Simulation summary

We ran r²SCAN on Ga6GdO36ScY16 in Cm, no. 8 and found that its energy of formation is -3.43 eV per atom. When La2Ni5P5 in I4/mmm, no. 139 is calculated with r²SCAN, the energy of formation is -0.93 eV per atom. We ran r²SCAN on IrNb5Tc4 in P4/mmm, no. 123 and found that its energy of formation is -0.40 eV per atom. We ran r²SCAN on Mg2S2TeZn in Cmc21, no. 36 and found that its energy of formation is -1.23 eV per atom. When Ag2HgPt2 in I4/mmm, no. 139 (nonmagnetic calculation) is calculated with r²SCAN, the energy of formation is -0.01 eV per atom. We ran r2SCAN+rVV10 on BaSe3 in P-421m, no. 113 and found that its energy of formation is -1.27 eV per atom. We ran r²SCAN on Li2N10Zr7 in C2/m, no. 12 and found that its energy of formation is -1.67 eV per atom. When Bi2O3 in R-3c, no. 167 is calculated with r²SCAN, the energy of formation is -1.24 eV per atom. Experiment gives Bi2O3 (P21/c) a formation enthalpy of -577 kJ/mol (298 K). We ran r²SCAN on AlF3 in P-1, no. 2 and found that its energy of formation is -3.81 eV per atom. Experiment gives AlF3 (R-3c) a formation enthalpy of -1510.4 kJ/mol, or -3.9136 eV/atom (single crystal, 298.15 K, fluorine combustion calorimetry). When O32Sc7V8Y in I-42m, no. 121 is calculated with HSE06, the energy of formation is -3.02 eV per atom. We ran r2SCAN+rVV10 on Mg3N4W in Pmn21, no. 31 and found that its energy of formation is -1.10 eV per atom. We ran r2SCAN+U on layered CoLiO2 and found that its energy of formation is -1.70 eV per atom. Experiment gives CoLiO2 (R-3m) a formation enthalpy of -1.761 eV/atom (powder, 300 K).